Simulation summary

Calculations on nitratine (NaNO3) (R-3c) (+1.5% biaxial strain in the (0001) plane) with PBE+D3(BJ) yield a calculated direct band gap of 3.069 eV.
With rVV10, we obtain for NbW3Se8 (No. 187) (+1% biaxial strain in the (0001) plane) a density of states within about 0.4 eV of the Fermi energy of 0.248 states/eV per atom, an E(ε) − E(0) of 2.649 meV/atom and a mean in-plane stress (negative in compression) of 1.905 GPa.
Calculations on alpha-cristobalite-like CO2 (P41212) with SCAN yield a reciprocal of the direction-averaged inverse hole effective mass of 1.399 mₑ.
With PBEsol, we obtain for BaSrZr2O6 (No. 123) (+1.5% biaxial strain in the (001) plane) (remark: doubtful) a reciprocal of the direction-averaged inverse hole effective mass of 1.254 mₑ.
Calculations on TiNbCrN3 (No. 164) (P-3m1 order with 33% unlike pairs) with r²SCAN (remark: doubtful: it includes the strain energy of another functional's geometry) yield a relative energy vs. P3m1 ordering of 10.17 meV/atom.
Calculations on skutterudite LaOs4As12 with PBE yield an E_f of -0.36 eV/atom.
Calculations on an isolated sheet of Sb2S3 (on the lattice of Sb2Se3) with SCAN yield an EA of 4.69 eV.
Calculations on CaCo2Zn9 (No. 191) (-3.6% biaxial strain in the (0001) plane) with PBEsol (remark: doubtful: the average over energy may be far from the value at the Fermi level itself, and can even change the other way) yield a density of states within about 0.4 eV of the Fermi energy of 0.542 states/eV per atom.
Calculations on alpha-ThSi2-type CaSi2 with vdW-DF-cx yield an atomic volume of 20.5 Å3/atom. Experiment gives CaSi2 (P-3m1) a volume of 22.25 Å³/atom (diffraction).
Calculations on GaS (No. 166) (+2.4% biaxial strain in the (0001) plane, other dimensions held) with r2SCAN+rVV10 (remark: without LO-TO splitting) yield a maximum zone-center phonon frequency (no LO-TO splitting) of 350 cm^-1. When GaS (3R rhombohedral R-3m) is measured, the highest zone-centre phonon is 362 cm⁻¹ (film, Raman).
With PET-MAD-S 1.6 (machine-learned potential), we obtain for WTa3Si4 (No. 25) (remark: doubtful: it relaxed to a cell whose proportions differ from the given one's by over 8%) a lowest optical phonon frequency at Γ (imaginary shown as negative) of 99.49 cm^-1.
With r²SCAN, we obtain for PdAu3Sn (No. 156) (-0.75% biaxial strain in the (0001) plane) an atomic volume of 19.6 Å3/atom.
With GFN1-xTB (tight binding), we obtain for ordered W0.75Mo0.25Se2 (No. 44) an atomic volume of 19.0 Å3/atom.
With PBEsol, we obtain for L12 NiAu3 an atomic volume of 15.6 Å3/atom.
Calculations on Li2AuAgSn2 (No. 187) (+2% biaxial strain in the (0001) plane, other dimensions held) with LDA yield a density of states within about 0.2 eV of the Fermi energy of 0.276 states/eV per atom, an E(ε) − E(0) of 8.817 meV/atom and a mean in-plane stress (negative in compression) of 3.631 GPa.
Calculations on ZrSi3O8 (No. 5) (+3% shear strain between [010] and [100]) with PBEsol yield a calculated bandgap of 5.20 eV.
With MACE-MPA-0 (machine-learned potential), we obtain for an isolated sheet of GeSb2STe3 (+0.8% uniaxial strain along a shortest lattice vector) an E(ε) − E(0) of 0.285 meV/atom and a uniaxial stress (tension positive) of 0.512 N/m.
Calculations on TiWC2 (No. 123) with PBE yield a θ_D from elastic constants of 696.9 K.
Calculations on InOF (No. 70) (+2.25% shear strain between [100] and [010]) with HSE06@PBE yield a calculated bandgap of 3.04 eV.
Calculations on MgZn2S3 (No. 8) (Cm order) with PBE (remark: doubtful: it includes the strain energy of another functional's geometry) yield a relative energy vs. Imm2 ordering of 3.248 meV/atom.
With MACE-MPA-0 (machine-learned potential), we obtain for ScRh6AsP3 (No. 174) a G_H of 42.39 GPa, a Young's modulus (Voigt–Reuss–Hill average) of 118.0 GPa, an elastic stiffness constant C11 of 282.7 GPa, an elastic stiffness constant C12 of 122.9 GPa, an elastic stiffness constant C13 of 144.8 GPa and an elastic stiffness constant C33 of 242.6 GPa.
With PBEsol, we obtain for TiHf2C2N (No. 156) an E_f of -1.32 eV/atom.
Calculations on BaSrOTe (No. 123) with PBE yield a calculated density of 4.777 g/cm3, an average nearest-neighbor distance ⟨d_NN⟩ of 3.097 Å, an a of 4.380 Å, a unit cell dimension c of 6.677 Å and an average nearest-neighbor distance at the 6-coordinate Te site of 3.178 Å.
With PBE+U, we obtain for Sr2MnGe2O7 melilite an atomic volume of 15.8 Å3/atom.
Calculations on HfZr2MoSi4 (No. 47) with PET-OMAD-S (machine-learned potential) yield an E_f of -0.47 eV/atom.
With PBEsol, we obtain for RbLiTa2O6 (No. 155) (on the lattice of KLiTa2O6) an average nearest-neighbor distance ⟨d_NN⟩ of 2.076 Å and an average nearest-neighbor distance at the 12-coordinate Rb site of 2.783 Å.
With PBE, we obtain for Cd2HgS2Se (P3m1) an E_f of -0.49 eV/atom.
Calculations on CdCo3O4 (No. 6) with HSE06 (remark: not the ground state) yield a total magnetic moment per atom of 1.12 μ_B/atom.
With PBEsol, we obtain for Mg2ZnO3 (No. 164) (+1% biaxial strain in the (0001) plane) (remark: without LO-TO splitting) a maximum zone-center phonon frequency (no LO-TO splitting) of 607 cm^-1.
With r²SCAN, we obtain for AgInPBr (P2/m) (at 3 GPa) a calculated bandgap of 0.00 eV.
With SevenNet-l3i5 (machine-learned potential), we obtain for MnFeCo6 (No. 123) an atomic volume of 10.7 Å3/atom.
Calculations on Al2BN3 (P3m1) with PBEsol yield an atomic volume of 9.0 Å3/atom.